Computed values

[HISS] β-ZrSi: volume = 17.3 Å³/atom; vs lab value: volume = 17.49 Å³/atom (diffraction)
[LDA] 2H-SnS2 (space group P-3m1), at 1.5 GPa: volume = 20.8 Å³/atom
[TM] ZrIr2In (space group Fm-3m): volume = 17.1 Å³/atom
[OFR2] Ba4GeP (space group P4/mmm): volume = 38.7 Å³/atom